Calculated properties

Compound & Symmetry & Case & Theory & Calculated band gap [eV] & experiment \\
\hline
ScIn$_{3}$O$_{6}$ & R3 & - & DFT-PBE & 2.23 & - \\
WSSe & P$\bar{3}$m1 & free-standing 2D crystal, 2 monolayers & PBE+D3(BJ) & 1.36 & WSSe (P3m1): optical gap = 1.84 eV (film, 1 layer, photoluminescence band centre) \\